Task: estimate the vdW-DF-C09 result for ordered Mg0.5Zn0.5O (No. 156) (-3% strain applied along the [0001] axis).
Answer: mean atomic volume 12 Å3/atom

Q: What does SevenNet-l3i5 (machine-learned potential) give for CuMnAs (Pmm2) (-0.5% biaxial strain in the (001) plane)?
A: The mean atomic volume is 14 Å3/atom.

Q: What does PET-MAD-S 1.6 (machine-learned potential) give for rock-salt ScN (Fm-3m)?
A: The mean atomic volume is 11 Å3/atom.
As measured, ScN (Fm-3m) has a volume of 10.94 Å³/atom (diffraction).

Task: estimate the PBE result for Ti7TaSiC3 (No. 8).
Answer: mean atomic volume 15 Å3/atom

Task: estimate the optB88-vdW result for TaMoS4 (P-6m2).
Answer: mean atomic volume 19 Å3/atom

Q: What does PBEsol give for CsTlClF2 (No. 44)?
A: The mean atomic volume is 25 Å3/atom.

Task: estimate the rev-vdW-DF2 result for W3MoSe6Te2 (No. 187).
Answer: mean atomic volume 22 Å3/atom

Q: What does PBEsol give for LiCoOSe (R3m) (at 3 GPa)?
A: The mean atomic volume is 12 Å3/atom.

Q: What does SevenNet-l3i5 (machine-learned potential) give for Al2PAs (R3m) (-1% biaxial strain in the (0001) plane)?
A: The mean atomic volume is 22 Å3/atom.

Q: What does PBE give for MgCd2ZnO4 (No. 47)?
A: The mean atomic volume is 12 Å3/atom.

Q: What does rev-vdW-DF2 give for TiNbN2 (No. 123) (+0.5% strain applied along the [110] axis)?
A: The mean atomic volume is 10 Å3/atom.

Q: What does CHGNet 0.3.0 (machine-learned potential) give for CuGaW2O8 (No. 3) (-1.5% isotropic strain within the (100) plane)?
A: The mean atomic volume is 11 Å3/atom.

Task: estimate the PET-OMat-S (machine-learned potential) result for Al3Ga2P3As2 (R3m).
Answer: mean atomic volume 22 Å3/atom

Q: What does rigid-ion Morse (force field) give for SnSi3O8 (C2/m)?
A: The mean atomic volume is 9 Å3/atom.

Task: estimate the PBE+D3(BJ) result for ReSTe (No. 187).
Answer: mean atomic volume 20 Å3/atom
Experimentally, ReSTe (F-43m) has a volume of 21.19 Å³/atom (diffraction).

Task: estimate the SevenNet-l3i5 (machine-learned potential) result for Cu6InSn (No. 123).
Answer: mean atomic volume 14 Å3/atom

Q: What does MACE-MPA-0 (machine-learned potential) give for Nb2CN (No. 47)?
A: The mean atomic volume is 11 Å3/atom.

Task: estimate the WC result for PbSrTi2O6 (No. 99) (-3% strain applied along the [110] axis).
Answer: mean atomic volume 12 Å3/atom

Q: What does SevenNet-0+D3(BJ) (machine-learned potential) give for CaBr2 (No. 164)?
A: The mean atomic volume is 32 Å3/atom.
Experiment gives CaBr2 (Pnnm) a volume of 32.74 Å³/atom (diffraction).

Q: What does PBEsol+SOC give for α-Sn (No. 227)?
A: The mean atomic volume is 35 Å3/atom.
In experiments on it, the volume is 34.19 Å³/atom (diffraction).

Q: What does SevenNet-l3i5+D3(BJ) (machine-learned potential) give for BaAgAs (No. 194)?
A: The mean atomic volume is 27 Å3/atom.
Experiment gives it a volume of 27.32 Å³/atom (diffraction).

Task: estimate the PBEsol result for Ti2Ag (No. 139) (+3% strain applied along the [110] axis).
Answer: mean atomic volume 17 Å3/atom

Q: What does SevenNet-l3i5 (machine-learned potential) give for RuMoCN (No. 186)?
A: The mean atomic volume is 11 Å3/atom.

Task: estimate the r²SCAN result for RhCu2Al6 (No. 12) (at 15 GPa).
Answer: mean atomic volume 15 Å3/atom